- CeB2C2 [P4/mbm]: PBE atomic volume 10.9 A^3/atom [experiment: volume 11.22 Å³/atom (diffraction)]
- Sr4MnO5 [R3m]: r²SCAN+U maximum local magnetic moment 3.80 μB, magnetic polarization J 0.00 T, energy of the lowest non-ferromagnetic order relative to the ferromagnetic state -57 meV per magnetic atom